DFT results

Calculations on ScInYGaN4 in P2/m with PBE (remark: doubtful: the gap is so narrow that the bands may be inverted) yield a mean electron effective mass of 0.08 m_e.

With bond-order (force field), we obtain for ZnTe in P6422 (+1.5% biaxial strain in the (0001) plane) (remark: doubtful: it relaxed to a cell whose proportions differ from the given one's by over 8%) a lowest optical phonon at the zone centre (negative if imaginary) of 40.39 cm⁻¹.

Calculations on Ge2BiSb3Te8 in Cm (-3% uniaxial strain along [010]) with PBEsol yield a calculated band gap of 0.00 eV.

Calculations on Cd3PbTe4 in Amm2 with PBEsol+D3(BJ) (remark: doubtful: it includes the strain energy of another functional's geometry) yield a formation energy of -0.14 eV/atom.

Calculations on Ga4TeSeS2 in Fmm2 (-1.5% uniaxial strain along [001]) with PBEsol yield an energy relative to the unstrained cell of 0.588 meV/atom and a uniaxial stress, positive in tension of -0.471 GPa.

With TPSS, we obtain for an isolated sheet of InSe (+0.75% biaxial strain in its plane) a hole mass (harmonic mean over directions) of 3.625 m_e, an energy relative to the unstrained cell of 0.555 meV/atom and a mean in-plane stress, positive in tension of 0.443 N/m.

With GFN1-xTB (tight binding), we obtain for MoSSe in Cm (remark: doubtful: it relaxed to a cell whose proportions differ from the given one's by over 8%) a hole mass (harmonic mean over directions) of 1.266 m_e.

Calculations on Y3Ni13B2 in P6/mmm (at 3 GPa) with PBEsol yield a change in volume of -1.673 %.

Calculations on BN in P-6m2 (+4.5% biaxial strain in the (0001) plane, other dimensions held) with r2SCAN yield a calculated band gap of 4.64 eV. In experiments on unstrained BN (P-6m2), the optical gap is 6.04 eV (deep-UV cryogenic micro-photoluminescence of the exciton).

Calculations on ordered Ge0.5Si0.5O2 in P6_3 with PBEsol (remark: doubtful: it includes the strain energy of another functional's geometry) yield a formation energy of -2.16 eV/atom.

Calculations on Ru3Ir2Co in P-3m1 (-0.75% uniaxial strain along [0001]) with PW91 yield a density of states within about 0.2 eV of the Fermi level of 1.061 states/eV per atom, a spin polarisation near the Fermi level of -8.57 % and a largest spin moment on one atom of 1.291 μB.

Calculations on Y3TaO7 in Cmmm with vdW-DF-cx yield a hole mass (harmonic mean over directions) of 1.504 m_e.

With PBE+D3(BJ), we obtain for W2Mo2S3Se5 in Pm (+2.4% biaxial strain in the (001) plane, other dimensions held) (remark: doubtful) a mean electron effective mass of 0.58 m_e.

With PBEsol, we obtain for an isolated sheet of FeTe a lattice constant a of 3.566 Å.

Calculations on CdHgZn2S4 in Cm (-1.2% biaxial strain in the (010) plane) with PBE yield a hole mass (harmonic mean over directions) of 0.315 m_e, an energy relative to the unstrained cell of 2.212 meV/atom and a mean in-plane stress, positive in tension of -1.149 GPa.

With PBE+D3(BJ), we obtain for PtS2 in P-3m1 a density of 8.330 g/cm³, a mean distance to the nearest neighbour of 2.396 Å, a lattice constant a of 3.584 Å, a lattice constant c of 4.644 Å and a mean distance from the Pt site to its 6 nearest neighbours of 2.396 Å. Experimentally, it has a density of 7.85 g/cm³ (hexagonal, 298 K) and a = 3.544, c = 5.029 Å (CdI2 type).

Calculations on CrTaO4 in I4_1md (+0.8% biaxial strain in the (110) plane) with PBEsol yield a strain normal to the (110) plane of -1.009 %.

Calculations on MoTiS4 in P-3m1 (+1.5% biaxial strain in the (0001) plane) with GFN1-xTB (tight binding) (remark: doubtful: it relaxed to a cell whose proportions differ from the given one's by over 8%) yield a calculated band gap of 0.00 eV.

Calculations on K2Se3 in Cmc2_1 (-3% biaxial strain in the (010) plane) with PBE yield a calculated band gap of 0.70 eV.

Calculations on GeO2 in P4_12_12 (at 4 GPa) with optB86b-vdW yield a calculated band gap of 3.17 eV. Experiment gives GeO2 (rutile, P42/mnm) at ambient pressure an optical gap of 5.35 eV (direct-allowed transition).

Calculations on alpha-Si3N4 in P31c (+5.4% shear strain between [0001] and [1-100]) with PBE0@PBE yield a calculated smallest direct gap of 6.711 eV. Experimentally, unstrained Si3N4 (P31c) has an optical gap of 5.6 eV (powder, diffuse reflectance edge).

With r2SCAN, we obtain for OsGe in P2_13 (on the lattice of OsSi) a lowest optical phonon at the zone centre (negative if imaginary) of 107.5 cm⁻¹.

Calculations on CdZnSn2O6 in R3 with MACE-MPA-0 (machine-learned potential) (remark: without LO-TO splitting) yield a highest zone-center phonon frequency of 585 cm-1.

With PET-MAD-S 1.6 (machine-learned potential), we obtain for Au6GaAlF12 in R-3m (remark: without LO-TO splitting) a highest zone-center phonon frequency of 611 cm-1.